Calculated properties

Q: What does r2SCAN give for calcium difluoride [Fm-3m] (+3% (110) biaxial strain, out-of-plane dimension fixed)?
A: The theoretical bandgap is 7.65 eV.
Experimentally, unstrained CaF2 (Fm-3m) has a band gap of 12.0 eV (approximate value).

Task: estimate the PBEsol result for SrYMg4Pd2 [Amm2].
Answer: DOS within ~0.2 eV of EF 0.590 states/eV per atom

Task: estimate the EAM (force field) result for W4Mo3 [I4/mmm] (under uniaxial strain of +2% in the [110] direction, other dimensions fixed).
Answer: strain energy 9.135 meV/atom and uniaxial tensile stress (negative in compression) 9.065 GPa

Task: estimate the PET-MAD-S 1.6 (machine-learned potential) result for SrCa2MoN4 [Pmn2_1].
Answer: formation energy from the elements -1.18 eV/atom

Task: estimate the v2-sregTM result for VIrRhCo [Pmmm] (under an applied pressure of 8 GPa).
Answer: DOS within ~0.2 eV of EF 0.536 states/eV per atom and mean Fermi velocity ⟨vF⟩ 4.408 10⁵ m/s

Task: estimate the MACE-MPA-0 (machine-learned potential) result for Pb5Se5Te [C2/m].
Answer: cell volume per atom 31.9 Å^3/atom

Task: estimate the LDA result for sulfuryl dichloride [Fdd2].
Answer: theoretical lowest direct band-gap energy E_dir 3.819 eV

Task: estimate the SOGGA result for Ta4P5 [I4/m].
Answer: theoretical bandgap 0.00 eV

Q: What does DD-r2SCANH give for niobium oxydibromide [C2/m]?
A: The theoretical bandgap is 1.99 eV.

Task: estimate the PET-OMat-S (machine-learned potential) result for BaVP2 [P4/nmm].
Answer: formation energy from the elements -0.79 eV/atom

Task: estimate the r2SCAN-L result for Ta5Fe [Cmmm] (ISPIN = 1).
Answer: DOS within ~0.4 eV of EF 0.951 states/eV per atom

Q: What does PBEsol give for MgNa2SnTe4 [I-4]?
A: The lowest zone-center optical phonon frequency (negative if imaginary) is 27.79 cm⁻¹, the direction-averaged optical dielectric constant is 6.415 and the orientationally averaged refractive index in the long-wavelength limit is 2.533.

Task: estimate the r2SCAN-L result for carbon dioxide-III [Cmce] (+1.2% strain applied along the [100] axis).
Answer: theoretical lowest direct band-gap energy E_dir 7.181 eV

Q: What does PBEsol give for La2NiGa10 [I4/mmm] (+3% (100) biaxial strain, out-of-plane dimension fixed)?
A: The DOS within ~0.4 eV of EF is 0.299 states/eV per atom and the average in-plane normal stress (+ tensile, − compressive) is 4.604 GPa.

Task: estimate the r2SCAN+rVV10 result for SnMoS2Se2 [Pm].
Answer: minimum distance from S to its nearest neighbors 2.269 Å and longest center-to-vertex distance in the S coordination polyhedron 2.405 Å

Task: estimate the WC result for Mg2Sc6N [Fm-3m].
Answer: DOS within ~0.2 eV of EF 1.117 states/eV per atom

Q: What does HSE06+D3 give for C6H3I3 [P212121]?
A: The theoretical lowest direct band-gap energy E_dir is 4.172 eV.

Q: What does r2SCAN give for Cs2HfO3 [P2_1/c] (remark: without LO-TO splitting)?
A: The top zone-centre optical mode is 780 cm⁻¹.

Q: What does PBEsol give for PdAuAl2 [P-3m1]?
A: The lowest zone-center optical phonon frequency (negative if imaginary) is 91.70 cm⁻¹.

Task: estimate the r2SCAN result for SnGa4S7 [Pc] (under biaxial strain of +1% in the (001) plane).
Answer: a-axis lattice constant 7.377 Å, unit-cell parameter b 6.473 Å, unit cell dimension c 12.48 Å, density 3.620 g/cm^3, mean nearest-neighbour distance 2.299 Å and minimum distance from Ga to its nearest neighbors 2.221 Å
In experiments on SnGa4S7 (Pc), a = 7.269, b = 6.361, c = 12.408 Å (293 K, X-ray diffraction, on the paper's own axes). In experiments on unstrained SnGa4S7 (monoclinic, Pc), the density is 3.757 g/cm³ (calculated from X-ray cell).

Task: estimate the vdW-DF-cx result for SnW3S3Se5 [P3m1] (remark: doubtful: it includes the strain energy of another functional's geometry).
Answer: formation energy from the elements -0.47 eV/atom

Task: estimate the EV93 result for Ge2Si9C5 [R3m].
Answer: DOS within ~0.4 eV of EF 0.161 states/eV per atom

Q: What does HSE06+D3 give for C6H2B2Cl2O4 [P-1] (under an applied pressure of 4 GPa)?
A: The cell volume per atom is 10.9 Å^3/atom.
Experimentally, C6H2B2Cl2O4 (P-1) at ambient pressure has a volume of 13.04 Å³/atom (100 K, diffraction).

Q: What does LDA give for Pt3Ni2GeSi4 [Amm2] (remark: doubtful: it includes the strain energy of another functional's geometry)?
A: The formation energy from the elements is -0.35 eV/atom.